Simulation summary

r2SCAN meta-GGA gives Gd₂MgPd₂ in P4/mbm a largest site-resolved magnetic moment of 7.09 μB, a magnetic polarization J of 0.00 T, a magnitude of the spin polarisation of the Fermi-level density of states of 0.0 % and an energy by which FM order is favored over the best competing order of -3 meV per magnetic atom.
r2SCAN meta-GGA predicts that MnU₂N₂ in I4/mmm has a largest site-resolved magnetic moment of 2.74 μB, a magnetic polarization J of 0.33 T and a magnitude of the spin polarisation of the Fermi-level density of states of 62 %.
r2SCAN+rVV10 predicts that Cr3O(SeO3)2F5 in P1 has a largest site-resolved magnetic moment of 2.31 μB, a magnetic polarization J of 0.00 T and an energy by which FM order is favored over the best competing order of -1 meV per magnetic atom.
r2SCAN+rVV10 predicts that K₂Co₂Te₂Cl in Cmmm has a largest site-resolved magnetic moment of 1.98 μB, a magnetic polarization J of 0.00 T and an energy by which FM order is favored over the best competing order of -33 meV per magnetic atom.
r2SCAN+rVV10 gives PbEu₃S₄ in Cmmm a largest site-resolved magnetic moment of 6.80 μB, a magnetic polarization J of 1.20 T, a magnitude of the spin polarisation of the Fermi-level density of states of 100 % and an energy by which FM order is favored over the best competing order of 11 meV per magnetic atom.
r2SCAN meta-GGA gives CaNp₂B₆ in Cmmm a largest site-resolved magnetic moment of 2.98 μB, a magnetic polarization J of 0.76 T, a magnitude of the spin polarisation of the Fermi-level density of states of 27 % and an energy by which FM order is favored over the best competing order of 9.3 meV per magnetic atom.
r2SCAN meta-GGA predicts that CuMn2F6 in P21/c has a largest site-resolved magnetic moment of 4.08 μB, a magnetic polarization J of 0.00 T and an energy by which FM order is favored over the best competing order of -2 meV per magnetic atom.
r2SCAN meta-GGA gives RbRu₂O₅F in I4₁md a largest site-resolved magnetic moment of 1.16 μB, a magnetic polarization J of 0.00 T and an energy by which FM order is favored over the best competing order of -192 meV per magnetic atom.
In experiments on BaFeO2.5 (monoclinic vacancy-ordered perovskite, P21/c), the ordered moment is 3.8 μB (for Fe, 300 K, neutron powder diffraction). r2SCAN meta-GGA predicts that Ba₂Fe₂O₅ in Pmma has a largest site-resolved magnetic moment of 3.77 μB, a magnetic polarization J of 0.00 T and an energy by which FM order is favored over the best competing order of -357 meV per magnetic atom.
r2SCAN meta-GGA gives K7Gd4Cu4Mo8O40 in P1 (remark: the magnetic order is undecided) a largest site-resolved magnetic moment of 6.88 μB, a magnetic polarization J of 0.01 T, a magnitude of the spin polarisation of the Fermi-level density of states of 99 % and an energy by which FM order is favored over the best competing order of -3 meV per magnetic atom.
r2SCAN+U gives TlVF₃ in Pm-3m a largest site-resolved magnetic moment of 2.28 μB, a magnetic polarization J of 0.00 T and an energy by which FM order is favored over the best competing order of -29 meV per magnetic atom.
r2SCAN+rVV10 predicts that Bi₂MnTe₃I₂ in R-3m has a largest site-resolved magnetic moment of 4.60 μB, a magnetic polarization J of 0.21 T and an energy by which FM order is favored over the best competing order of 0.0 meV per magnetic atom.